alpha-cesium chloride (space group No. 221), (111) plane strained biaxially by -1.5% / DFT (PBE) (remark: without LO-TO splitting) / highest-frequency Γ mode without LO–TO splitting: 84 cm⁻¹; vs measured: CsCl (Pm-3m): highest zone-centre phonon 101 cm⁻¹ (film, far-infrared transmission)
Sn3Si2GeO12 (space group P2), at 5 GPa / DFT (PBE) / average electron effective mass: 0.37 m₀
rhombohedral magnesium germanium nitride (space group No. 160), +2% (0001) biaxial strain, out-of-plane dimension fixed / DFT (PBE) / E_strain: 9.417 meV per atom / direction-averaged in-plane stress σip (positive for tension): 5.898 GPa
Ge7Si (space group Pmm2), -1.5% biaxial strain in the (100) plane / DFT (PBE) / E_strain: 4.875 meV per atom / direction-averaged in-plane stress σip (positive for tension): -2.259 GPa
WAl (space group P4/mmm) / DFT (PBE) / density of states N(E) averaged over approximately EF ± 0.2 eV: 0.568 states/eV per atom / average vF: 7.450 10⁵ m/s
rhombohedral TiSiC2 (space group No. 160), [0001] axis strained uniaxially by +1.6% / DFT (PBEsol) / lowest zone-center optical phonon frequency (negative if imaginary): 162.0 cm⁻¹
CrZrCN (space group R3m), -1.5% biaxial strain in the (0001) plane / DFT (PBE) (remark: not the ground state) / net magnetization: 0.54 μB per atom
tetragonal yttrium nickel borocarbide (space group No. 139) / PET-OMat-S (machine-learned potential) / atomic volume: 10.9 Å^3/atom
In3GaTe2Se2 (space group F222) / DFT (PBE) / distance from Te to its farthest first-shell neighbor: 2.839 Å
orthorhombic Sr2SbNbO6 (space group No. 25) / DFT (PBE) (remark: doubtful: it includes the strain energy of another functional's geometry) / ΔHf: -2.24 eV/atom
monoclinic ordered HgS0.5Se0.5 (space group No. 8) / vdW-DF-C09 / ΔHf: -0.29 eV/atom
Ga4PAsSb2 (space group Cm), +1.6% biaxial strain in the (001) plane / DFT (PBEsol) / E_strain: 4.498 meV per atom / direction-averaged in-plane stress σip (positive for tension): 1.782 GPa